Simulation summary

Task: estimate the PET-OMat-S+D3(BJ) (machine-learned potential) result for AlSCl [No. 11].
Answer: average volume per atom 24.0 Å^3/atom

Task: estimate the r²SCAN result for Cd2Zn2Se3Te [No. 5].
Answer: hole effective mass mh* harmonically averaged over directions 0.249 m0

Task: estimate the GGA-PBEsol result for LaRhAuGa2 [P4/nmm].
Answer: density of electronic states g(E) within roughly 0.2 eV on either side of the Fermi level 0.784 states/eV per atom

Task: estimate the GGA-PBEsol result for CdMgSTe [I-4m2] (at 6 GPa).
Answer: computed bandgap energy 0.00 eV

Q: What does BLYP give for NaMgSbCl6 [P312]?
A: The bulk modulus is 25 GPa.

Q: What does r²SCAN give for Cu3AuIn5Sn3 [Cm]?
A: The length of lattice vector a is 9.054 Å, the b-axis lattice constant is 9.065 Å, the cell parameter along the c axis is 7.858 Å, the theoretical density is 8.296 g/cm³, the avg. NN distance rNN is 2.754 Å and the angle between the a and c axes of the conventional cell is 125.1 degrees.

Q: What does GGA-PBEsol give for CdHgS2 [No. 33] ((001)-plane biaxial strain: +1.5%) (remark: doubtful: the gap is so narrow that the bands may be inverted)?
A: The me* is 0.04 m0.

Task: estimate the MACE-MPA-0 (machine-learned potential) result for VFeIrNi [Pmmm] (remark: without LO-TO splitting).
Answer: highest phonon wavenumber at q = 0 (without LO–TO splitting) 247 cm^-1

Q: What does PBEsol+SOC give for MgFePd6 [No. 123]?
A: The net magnetic moment μ is 0.50 μB/atom.

Q: What does PET-OMat-S (machine-learned potential) give for Zn2GeSiAs4 [No. 1] (remark: without LO-TO splitting)?
A: The highest phonon wavenumber at q = 0 (without LO–TO splitting) is 378 cm^-1.

Task: estimate the r²SCAN result for W4Fe [No. 87] (lattice parameters set to Cr4Fe values).
Answer: density of electronic states g(E) within roughly 0.2 eV on either side of the Fermi level 0.589 states/eV per atom, spin polarisation near the Fermi level 16.50 % and maximum local spin moment 1.623 Bohr magnetons

Task: estimate the TM result for W2TiMoSe8 [No. 25].
Answer: density of electronic states g(E) within roughly 0.4 eV on either side of the Fermi level 0.336 states/eV per atom

Q: What does GGA-PBEsol give for RuIrCo [No. 25]?
A: The E_form is 0.06 eV per atom.

In experiments on TaSe2 (phase not stated), the band gap is 0 eV (a metal, no gap).
Q: What does r2SCAN-L give for 4Ha-TaSe2?
A: The computed bandgap energy is 0.00 eV.

Q: What does sX-LDA give for TlCdCrI6 [No. 149]?
A: The computed bandgap energy is 0.98 eV.

Task: estimate the MACE-MPA-0 (machine-learned potential) result for FeIr2Al4 [No. 139].
Answer: E_form -0.65 eV per atom

In the lab, unstrained CoPt3 (Pm-3m) shows a volume of 14.06 Å³/atom (diffraction).
Task: estimate the AM05 result for L12 CoPt3 ((110)-plane biaxial strain: -1%).
Answer: average volume per atom 13.8 Å^3/atom

Q: What does HSE give for CdZnPbSe4 [I-4]?
A: The average volume per atom is 28.5 Å^3/atom.

Task: estimate the r²SCAN result for Fe2Pd9Cu [P4/mmm].
Answer: density of electronic states g(E) within roughly 0.4 eV on either side of the Fermi level 0.766 states/eV per atom, spin polarisation near the Fermi level -37.47 % and maximum local spin moment 3.503 Bohr magnetons

Task: estimate the DFT-LDA result for YPd5Al4 [No. 123] (lattice parameters set to ScPd5Al4 values) (remark: doubtful).
Answer: density of electronic states g(E) within roughly 0.2 eV on either side of the Fermi level 0.381 states/eV per atom

Q: What does N12 give for AuSbAs [P213] (at 4 GPa)?
A: The average volume per atom is 21.3 Å^3/atom.

Task: estimate the HSE result for In3GaAs2Sb2 [Pmm2] (+3% biaxial strain in the (001) plane) (remark: doubtful: the gap is so narrow that the bands may be crossed or inverted).
Answer: computed bandgap energy 0.10 eV

Task: estimate the GGA-PBEsol result for Hf3ZrO8 [No. 121] ((001)-plane biaxial strain: +1%) (remark: doubtful).
Answer: hole effective mass mh* harmonically averaged over directions 1.531 m0

Task: estimate the MACE-MPA-0 (machine-learned potential) result for SrNiMnGe2 [No. 119] ((110)-plane biaxial strain: -1.5%).
Answer: strain energy per atom 3.433 meV per atom and average in-plane stress (σxx + σyy)/2 (tensile > 0) -2.016 GPa